Computed values

| Crystal | Symmetry | System | Functional | Remark | top zone-centre optical mode [1/cm] | measured |
|---|---|---|---|---|---|---|
| Ga2AlN3 | Imm2 | +1% uniaxial strain along [010] | DFT-PBEsol | without LO-TO splitting | 690 | - |
| CuAu-ordered InGaP2 | P-4m2 | - | DFT-PBEsol | without LO-TO splitting | 337 | InGaP2 (alloy, F-43m): highest zone-centre phonon 372 cm⁻¹ (infrared transmission) |